[GGA-PBE] β-BeI₂ (remark: it relaxed far from the starting structure): unit-cell edge length a = 13.243 Å, c lattice constant = 21.244 Å [experiment: a = 12.19, c = 21.325 Å (diffraction)]
[rev-vdW-DF2] PbHfO3 (Pbam): unit-cell edge length a = 5.862 Å, b lattice parameter = 11.758 Å, c lattice constant = 8.205 Å [experiment: a = 5.84, b = 11.706, c = 8.175 Å (diffraction, on the paper's own axes)]
[BLYP] tetragonal Tl₄CdI₆ (P4/mnc) (remark: it relaxed far from the starting structure): unit-cell edge length a = 10.190 Å, c lattice constant = 10.407 Å [experiment: a = 9.231, c = 9.595 Å (293 K, diffraction)]
[PBE+D3] orthorhombic In₂Te₃ (Imm2): unit-cell edge length a = 4.367 Å, b lattice parameter = 13.098 Å, c lattice constant = 6.161 Å
[vdW-DF-cx] C14 ScOs₂: unit-cell edge length a = 5.175 Å, c lattice constant = 8.458 Å [experiment: a = 5.179, c = 8.484 Å (hexagonal Laves C14, MgZn2-type, 300 K, powder XRD)]
[MS2] cubic MgS (F4̄3m): unit-cell edge length a = 5.646 Å [experiment: a = 5.62 Å (zincblende)]
[PBE0] skutterudite CoAs₃ (Im3̄): unit-cell edge length a = 8.166 Å [experiment: a = 8.204 Å (skutterudite, 298 K, powder X-ray diffraction)]
[r2SCAN+D3] titanite-type CaSi2O5 (C2/c): unit-cell edge length a = 6.323 Å, b lattice parameter = 8.372 Å, c lattice constant = 6.537 Å, angle between the a and c axes = 113.18 degrees [experiment: a = 6.342 Å (single crystal, single-crystal X-ray diffraction at room pressure, on the paper's own axes)]